DFT results

* orthorhombic ordered Hf0.5Zr0.5O2 (#65): r2SCAN+D3(BJ)-ATM speed of sound (shear waves, polycrystal) 3.767 km s⁻¹, θD from elastic constants 537.5 K
* PtAu (R-3m): DFT-PBE DOS within ~0.2 eV of EF 0.584 states/eV per atom, average Fermi velocity 6.374 10⁵ m/s, G_VRH 42.19 GPa, E_VRH 117.3 GPa, c11 272.9 GPa, c12 140.5 GPa
* trigonal AlGaNP (#156): DFT-PBEsol atomic volume 15 Å³ per atom
* rhombohedral Ga4NPAs2 (#160): DFT-PBE DOS within ~0.2 eV of EF 0.077 states/eV per atom
* trigonal Cd3SSe2 (#164): MACE-MPA-0 (machine-learned potential) atomic volume 23 Å³ per atom
* monoclinic ordered Mg0.25Cd0.25Zn0.5O (#6): HSE06@PBE calculated Eg^dir 2.404 eV
* monoclinic In2GeSiO7 (#8): DFT (LDA) effective mass of electrons 0.29 m0
* NiO, 2D sheet: DFT-PBE (remark: doubtful) DOS within ~0.2 eV of EF 0.599 states/eV per atom
* monoclinic W3Nb3C2N4 (#8), (001)-plane biaxial strain: +1.5%: DFT-PBE DOS within ~0.4 eV of EF 0.195 states/eV per atom, E(ε) − E(0) 9.567 meV atom⁻¹, mean in-plane stress (negative in compression) 9.607 GPa
* triclinic ordered Si1.25Ge1.75N4 (#1): DFT-PBE (remark: doubtful) directionally averaged hole effective mass (harmonic mean) 1.472 m0
* tetragonal V2YLaO8 (#119), +1.12% shear deformation between [110] and [001]: DFT-PBEsol calculated band gap 2.9 eV
* rhombohedral SnTi2MnO6 (#146), (0001)-plane biaxial strain: +1%: DFT-PBEsol (remark: doubtful: the k-points may have missed a band edge, or a crossing of bands) effective mass of electrons 2.75 m0
* L12 FePd3, (001)-plane biaxial strain: +2.4%, cell clamped out of plane: DFT-PBE magnetization M 1.1 μ_B/atom [experiment: unstrained FePd3 (Pm-3m): saturation moment per atom = 1.1 μB (magnetic induction)]
* orthorhombic ZnSiN2, under uniaxial strain of -3% in the [001] direction: PBE+D3 calculated band gap 3.6 eV
* orthorhombic Nb3HfN4 (#44): DFT-r2SCAN ΔEf -1.5 eV/atom
* orthorhombic ordered In0.75Al0.25P0.75As0.25 (#39): HSE06@PBE calculated Eg^dir 1.643 eV
* VTaCN (P3m1): DFT-r2SCAN calculated band gap 0.0 eV
* cubic TiSrO3: DFT-PBE (remark: without LO-TO splitting) highest optical phonon frequency at Γ 509 cm⁻¹ [experiment: highest zone-centre phonon = 546.1 cm⁻¹ (cubic perovskite, single crystal, 300 K, FTIR reflectivity)]
* GeSnO2 (P4mm): DFT (LDA) (remark: doubtful: it includes the strain energy of another functional's geometry) ΔEf -1.4 eV/atom
* CrBr3, 2D sheet: DFT (LDA) electron affinity 5.1 eV
* monoclinic MoTiHf2C4 (#12): PET-OMAD-S (machine-learned potential) atomic volume 11 Å³ per atom
* tetragonal ordered Cd0.8Zn0.2O (#139): DFT-PBE ΔEf -1.0 eV/atom
* orthorhombic NiIrGe (#38): DFT-r2SCAN atomic volume 13 Å³ per atom
* monoclinic ordered Sn0.5Ge0.5S0.5Se0.5 (#6): r2SCAN+rVV10 directionally averaged hole effective mass (harmonic mean) 0.466 m0
* orthorhombic AgNb (#67), with the lattice vectors of WAg: DFT-PBEsol DOS within ~0.2 eV of EF 0.658 states/eV per atom, average Fermi velocity 5.321 10⁵ m/s, directionally averaged bare plasma frequency 6.286 eV, orientationally averaged ρλ figure of merit 8.301 10⁻¹⁶ Ω m²
* trigonal InAuNi (#156): DFT-r2SCAN atomic volume 17 Å³ per atom
* rhombohedral SnMgAs2 (#160): PBE+D3(BJ) mass density 4.444 g/cm³, mean distance to the closest neighbouring atom 2.574 angstrom, a 4.283 angstrom, cell length c 20.67 angstrom, mean distance between the magnesium site and the 3 closest atoms 2.526 angstrom
* cubic AlCo (#198), (111)-plane biaxial strain: +4.5%, cell clamped out of plane: EAM (force field) E(ε) − E(0) 49.01 meV atom⁻¹, mean in-plane stress (negative in compression) 14.68 GPa
* monoclinic Ni2Co3Si10 (#12), +2.25% shear deformation between [100] and [010]: MACE-MPA-0 (machine-learned potential) E(ε) − E(0) 1.024 meV atom⁻¹, shear stress 1.114 GPa
* cubic Zn2Pt (#225): DFT-PBE DOS within ~0.2 eV of EF 0.290 states/eV per atom, average Fermi velocity 10.41 10⁵ m/s, G_VRH 12.54 GPa, E_VRH 36.16 GPa, c11 117.7 GPa, c12 97.73 GPa
* tetragonal ZrZn4P2As2 (#123), (001)-plane biaxial strain: -1%: SevenNet-l3i5 (machine-learned potential) atomic volume 20 Å³ per atom
* monoclinic Sn6Cu5Au (#12): PET-OMat-S (machine-learned potential) B0 67 GPa